We ran WC on Ga1 Ge2 Sc1 Te5 in No. 156 (at the lattice parameters of ScGe<sub>2</sub>SbTe<sub>5</sub>) and found that its N(E) within ~0.2 eV of E<sub>F</sub> is 0.371 states/eV per atom. When ordered PdGe<sub>0.5</sub>Si<sub>0.5</sub> in No. 26 (+0.75% [001]/[010] shear strain) is calculated with DFT (PBEsol), the N(E) within ~0.2 eV of E<sub>F</sub> is 0.254 states/eV per atom. We ran WC on Mo2 S2 Sb1 in No. 11 (-3% biaxial strain in (001), no Poisson relaxation) and found that its N(E) within ~0.2 eV of E<sub>F</sub> is 0.311 states/eV per atom. We ran LDA (VWN) on FeB-type TiSi in No. 62 (+2% [001] uniaxial strain) and found that its N(E) within ~0.2 eV of E<sub>F</sub> is 0.340 states/eV per atom. We ran GFN1-xTB (tight binding) on a 2D form of Nb1 S2 (uniaxial strain ε<sub>yy</sub> = +3%, y in-plane and ⊥ shortest lattice vector) and found that its N(E) within ~0.2 eV of E<sub>F</sub> is 1.480 states/eV per atom, its elastic strain energy is 4.193 meV atom⁻¹ and its uniaxial stress (tension positive) is 1.369 N/m. We ran r²SCAN+D3(BJ)-ATM on In1 Th2 in No. 140 and found that its N(E) within ~0.2 eV of E<sub>F</sub> is 0.942 states/eV per atom. We ran DFT (r2SCAN) on Ba1 Cu1 Sb1 in No. 194 (under 1 GPa) and found that its N(E) within ~0.2 eV of E<sub>F</sub> is 0.081 states/eV per atom. When YNbSe2Te2 in P-6m2 (on the lattice of InNbSe2Te2) is calculated with rev-vdW-DF2, the N(E) within ~0.2 eV of E<sub>F</sub> is 1.185 states/eV per atom. When ZrTiGe2 in Pmma is calculated with DFT (PBEsol), the N(E) within ~0.2 eV of E<sub>F</sub> is 0.488 states/eV per atom. We ran DFT (PBE) on Cd2 Co1 Mg1 O4 in No. 156 (remark: not the ground state; doubtful) and found that its N(E) within ~0.2 eV of E<sub>F</sub> is 0.161 states/eV per atom and its spin polarisation in the vicinity of the Fermi level is -82.50 %. When Pb in No. 225 (under 3 GPa) is calculated with DFT (r2SCAN), the N(E) within ~0.2 eV of E<sub>F</sub> is 0.458 states/eV per atom, the mean carrier speed at the Fermi energy is 15.40 10⁵ m/s, the ħω_p (directional average) is 10.02 eV and the mean ρ<sub>0</sub> × λ over crystal directions is 7.710 10⁻¹⁶ Ω m². In experiments on Pb (Fm-3m) at ambient pressure, the plasma energy is 7.36 eV (Drude fit by eye to infrared optical constants). When C3 Si3 Sn2 in No. 8 is calculated with DFT (PBEsol), the N(E) within ~0.2 eV of E<sub>F</sub> is 0.175 states/eV per atom. We ran DFT (PBEsol) on Ag3 Ir1 Ti4 in No. 123 and found that its N(E) within ~0.2 eV of E<sub>F</sub> is 1.294 states/eV per atom. We ran WC on Co1 Mn1 O6 Sr2 in No. 123 and found that its N(E) within ~0.2 eV of E<sub>F</sub> is 0.603 states/eV per atom, its spin polarisation in the vicinity of the Fermi level is -0.59 % and its largest local magnetic moment (spin contribution) is 2.456 μB. When Cu1 La1 O4 Sc1 in No. 107 is calculated with DFT (PBEsol), the N(E) within ~0.2 eV of E<sub>F</sub> is 0.175 states/eV per atom. We ran DFT (PBE) on AuNi2Sn in Amm2 and found that its N(E) within ~0.2 eV of E<sub>F</sub> is 0.698 states/eV per atom.